Task: estimate the r²SCAN+rVV10 result for Fe2 Hf1 Se4 (C2/m, monoclinic).
Answer: largest atom-resolved magnetic moment 3.03 μB, μ0M 0.00 T and energy gain of the FM state over the most stable alternative spin configuration -66 meV per magnetic atom

Task: estimate the r2SCAN result for C2 Co3 (P-3m1, trigonal).
Answer: largest atom-resolved magnetic moment 1.96 μB, μ0M 1.42 T, abs(P(EF)) 53 % and energy gain of the FM state over the most stable alternative spin configuration 15 meV per magnetic atom

Q: What does r²SCAN+rVV10 give for Co1 La2 N2 (I4/mmm, tetragonal) (remark: the magnetic order is undecided)?
A: The largest atom-resolved magnetic moment is 1.50 μB, the μ0M is 0.00 T, the abs(P(EF)) is 0.00 % and the energy gain of the FM state over the most stable alternative spin configuration is -2 meV per magnetic atom.

Task: estimate the r²SCAN+U+rVV10 result for Bi2 Co1 Cu1 O6 (Cm, monoclinic).
Answer: largest atom-resolved magnetic moment 1.71 μB, μ0M 0.00 T and energy gain of the FM state over the most stable alternative spin configuration -1.8 meV per magnetic atom

Q: What does r2SCAN give for Na3Ni7Al6O24 (Amm2) (remark: the magnetic order is undecided)?
A: The largest atom-resolved magnetic moment is 1.93 μB, the μ0M is 0.08 T and the energy gain of the FM state over the most stable alternative spin configuration is 0.0 meV per magnetic atom.

Task: estimate the r²SCAN+U+rVV10 result for B1 Fe1 O4 Sr1 (Pnma, orthorhombic).
Answer: largest atom-resolved magnetic moment 3.86 μB, μ0M 0.00 T and energy gain of the FM state over the most stable alternative spin configuration -68.7 meV per magnetic atom

Task: estimate the r2SCAN result for RbTiCdAs2 (Cmmm).
Answer: largest atom-resolved magnetic moment 0.58 μB, μ0M 0.00 T and energy gain of the FM state over the most stable alternative spin configuration -26 meV per magnetic atom

Task: estimate the r2SCAN result for Co1 Pd2 Zr1 (Pm, monoclinic) (remark: the magnetic order is undecided).
Answer: largest atom-resolved magnetic moment 1.94 μB, μ0M 0.25 T, abs(P(EF)) 27 % and energy gain of the FM state over the most stable alternative spin configuration 0.0 meV per magnetic atom

Q: What does r2SCAN give for Mn2CoB4 (Pmmm)?
A: The largest atom-resolved magnetic moment is 2.73 μB, the μ0M is 0.00 T, the abs(P(EF)) is 0.00 % and the energy gain of the FM state over the most stable alternative spin configuration is -22 meV per magnetic atom.

Experimentally, Ca2 Ni1 O6 W1 (P21/c) has an ordered moment of 1.94 μB (for Ni, 10 K, neutron powder diffraction).
Task: estimate the r²SCAN+U result for Ca2 Ni1 O6 W1 (P21/c, monoclinic).
Answer: largest atom-resolved magnetic moment 1.71 μB, μ0M 0.00 T and energy gain of the FM state over the most stable alternative spin configuration -10 meV per magnetic atom

Q: What does r2SCAN give for Cs1 Fe1 Mo1 O5 (P3121, trigonal)?
A: The largest atom-resolved magnetic moment is 3.45 μB, the μ0M is 0.00 T and the energy gain of the FM state over the most stable alternative spin configuration is -321 meV per magnetic atom.

Q: What does r2SCAN give for Al1 Ge1 Mn4 Sn1 (I4/mmm, tetragonal) (remark: the magnetic order is undecided)?
A: The largest atom-resolved magnetic moment is 3.93 μB, the μ0M is 0.00 T, the abs(P(EF)) is 0.00 % and the energy gain of the FM state over the most stable alternative spin configuration is -70 meV per magnetic atom.

Task: estimate the r²SCAN+U result for F6 Ni1 Pd2 (P21/c, monoclinic).
Answer: largest atom-resolved magnetic moment 1.75 μB, μ0M 0.00 T and energy gain of the FM state over the most stable alternative spin configuration -69 meV per magnetic atom

Q: What does r²SCAN+U give for Ba1 Co1 In1 O4 (P21/c, monoclinic)?
A: The largest atom-resolved magnetic moment is 2.83 μB and the μ0M is 0.00 T.

Q: What does r2SCAN give for HfMnNiZn2Ge4 (P3m1)?
A: The largest atom-resolved magnetic moment is 3.80 μB and the energy gain of the FM state over the most stable alternative spin configuration is -32 meV per magnetic atom.

Q: What does r²SCAN+rVV10 give for Cu5 F1 Te2 (P21/c, monoclinic)?
A: The largest atom-resolved magnetic moment is 0.65 μB, the μ0M is 0.00 T, the abs(P(EF)) is 0.00 % and the energy gain of the FM state over the most stable alternative spin configuration is -23 meV per magnetic atom.

Task: estimate the r2SCAN result for Cu3 O3 Si1 (P1, triclinic).
Answer: largest atom-resolved magnetic moment 0.60 μB, μ0M 0.00 T and abs(P(EF)) 1 %

Q: What does r²SCAN+U give for Cs2PbFeI5F (Cm)?
A: The largest atom-resolved magnetic moment is 3.26 μB, the μ0M is 0.00 T and the energy gain of the FM state over the most stable alternative spin configuration is -3.6 meV per magnetic atom.

Q: What does r²SCAN+rVV10 give for NiScSe (P3) (remark: the magnetic order is undecided)?
A: The largest atom-resolved magnetic moment is 0.74 μB, the μ0M is 0.10 T, the abs(P(EF)) is 30 % and the energy gain of the FM state over the most stable alternative spin configuration is 0.0 meV per magnetic atom.

Task: estimate the r2SCAN result for Ca5 Mg1 Na1 Ni3 O12 (C2, monoclinic).
Answer: largest atom-resolved magnetic moment 1.90 μB, μ0M 0.00 T and energy gain of the FM state over the most stable alternative spin configuration -2 meV per magnetic atom

Q: What does r2SCAN give for Fe1 Hf1 Mn1 N3 (C2/m, monoclinic)?
A: The largest atom-resolved magnetic moment is 2.94 μB and the μ0M is 0.00 T.

Task: estimate the r2SCAN result for Mg3 O4 V1 (Cmmm, orthorhombic).
Answer: largest atom-resolved magnetic moment 2.09 μB, μ0M 0.00 T and energy gain of the FM state over the most stable alternative spin configuration -321 meV per magnetic atom

Task: estimate the r2SCAN result for Ga2 O5 Ru1 (Cmcm, orthorhombic).
Answer: largest atom-resolved magnetic moment 0.90 μB, μ0M 0.00 T and energy gain of the FM state over the most stable alternative spin configuration -150 meV per magnetic atom

Q: What does r²SCAN+U give for O6 Ti2 W1 (P2/m, monoclinic)?
A: The largest atom-resolved magnetic moment is 0.84 μB, the μ0M is 0.00 T and the energy gain of the FM state over the most stable alternative spin configuration is -120 meV per magnetic atom.